At the PBE level, a (0001)-oriented film of antimony (Sb) (~11 Å thick) (remark: doubtful) shows a density of electronic states g(E) within roughly 0.2 eV on either side of the Fermi level of 0.061 states/eV per atom.
At the PET-OMat-S+D3(BJ) (machine-learned potential) level, GaAl₂PSb₂ (P3m1, no. 156) shows an elastic modulus C44 of 27.42 GPa.
According to PBEsol, an Au-for-Ag substitution (Au_Ag) in rocksalt silver chloride (on 1 of 16 sublattice sites) (remark: doubtful) has a substitution energy E_sub of 1.11 eV.
At the PBE level, Rh₂Al₅ intermetallic (P6₃/mmc, no. 194) shows a density of electronic states g(E) within roughly 0.4 eV on either side of the Fermi level of 0.181 states/eV per atom.
According to LDA, the (112̄0) surface plane of silver gallium oxide (AgGaO₂) (P3m1, no. 156) (t_film = 9.3 Å) (remark: doubtful: the cells may differ in a second way, such as a distortion that only some of them made, so their differences needn't come from the stated change) has an EA of 5.49 eV.
According to LDA, Br substituting for S in InAlS3 (R3c) (1 in 18) (remark: doubtful: it includes the strain energy of another functional's geometry) has a substitution energy E_sub of 0.91 eV.
At the r2SCAN+rVV10 level, the (112̄0) surface plane of IGZO (InGaZnO₄) (R3m, no. 160) (t_film = 6.7 Å) shows an EA of 4.44 eV.
At the PBE+D3(BJ) level, the (100) surface of MgPbO2 (P4/nmm) (6.0 Å film) shows an E_vac − E_VBM of 4.57 eV.
According to PBEsol, ordered In₀.₅Ga₀.₅As (010) (Cm, no. 8) (t_film = 8.3 Å) has a surface energy per unit area of 0.58 J/m2.
At the r²SCAN level, the (11-20) surface of CdHgZn2S4 (P3m1) (7.9 Å film) shows an EA of 4.00 eV.
At the rev-vdW-DF2 level, a Hf-for-Ta substitution (Hf_Ta) (next to 7 Ge and 3 Si) in Ta₃Ge₅Si (C2, no. 5) (on 1 of 9 sublattice sites) (remark: doubtful: it includes the strain energy of another functional's geometry) shows a substitution energy E_sub of -0.93 eV.
At the r²SCAN level, In₄AlPAs₄ (112̄0) (R3m, no. 160) (t_film = 6.4 Å) shows an EA of 4.50 eV.
According to PET-MAD-S 1.6 (machine-learned potential), the (11-20) surface of GaAlAsSb (P3m1) (8.5 Å film) has a surface energy per unit area of 0.52 J/m2.
At the MACE-MPA-0 (machine-learned potential) level, Hg6ZnSeTe6 (R3m) shows an incompressibility of 37 GPa.
According to SevenNet-0 (machine-learned potential), ordered Zr₀.₅Ti₀.₅Si (010) (Pmc2₁, no. 26) (t_film = 5.1 Å) has a surface energy per unit area of 1.93 J/m2.
At the PW91 level, MoN (P63/mmc) shows a density of electronic states g(E) within roughly 0.4 eV on either side of the Fermi level of 0.429 states/eV per atom.
According to PET-MAD-S 1.6 (machine-learned potential), the (100) surface plane of platinum palladium silicide (PtPdSi₂) (Pmn2₁, no. 31) (t_film = 5.3 Å) has a surface energy per unit area of 1.51 J/m2.
According to Tersoff (force field), Si₃C (112̄0) (R3m, no. 160) (t_film = 6.8 Å) has a surface energy per unit area of 0.97 J/m2.
According to r²SCAN, zincblende TlBi (110) (t_film = 19.4 Å) has an E_vac − EF of 4.30 eV.
Experimentally, YNbO4 (C2/c) has a band gap of 4.56 eV (monoclinic fergusonite, powder, 300 K, diffuse reflectance). At the PBE level, fergusonite YNbO4 (C2/c) shows a calculated band-gap energy of 3.51 eV.
At the revTPSS level, ordered HgS₀.₅Se₀.₅ (112̄0) (P3m1, no. 156) (t_film = 8.5 Å) shows an EA of 4.58 eV.
According to PBEsol, the (101̄0) surface plane of MoIr intermetallic (R3̄m, no. 166) (t_film = 5.5 Å) has a density of electronic states g(E) within roughly 0.2 eV on either side of the Fermi level of 1.117 states/eV per atom.
At the PBEsol level, the (010) surface of Cu2SnS3 (Cc) (11.4 Å film) shows a surface energy per unit area of 0.52 J/m2.
At the PBE+D3(BJ) level, a two-dimensional (2D) nanosheet of antimony trisulfide (Sb₂S₃) (P3̄m1, no. 164) (layer number N = 1) shows an electron band mass of 0.16 m0.